DFT results

r2SCAN+U gives triclinic TiAg₂F₈ (P1) a formation energy of -2.3 eV/atom.
r²SCAN predicts that orthorhombic LiNaO (Pnma) has a formation energy of -1.6 eV/atom.
GGA-PBE gives Ho3NiPt2Sn3 (P-62m) a formation energy of -1.0 eV/atom.
r2SCAN+U gives monoclinic RhNi₃Li₂O₆ (C2/m) a formation energy of -1.4 eV/atom.
r²SCAN predicts that Y4Zr3O12 (P1) has a formation energy of -3.8 eV/atom.
GGA-PBE predicts that Y5Sn3 (P63/mcm) has a formation energy of -0.8 eV/atom. When Y5Sn3 (P63/mcm) is measured, the formation enthalpy is -582.4 kJ/mol (calorimetry).
r2SCAN+rVV10 gives Tl3PbF5 (P4/nmm) a formation energy of -2.1 eV/atom.
r²SCAN gives tetragonal InZn₂LiSe₄ (I4̄) a formation energy of -0.9 eV/atom.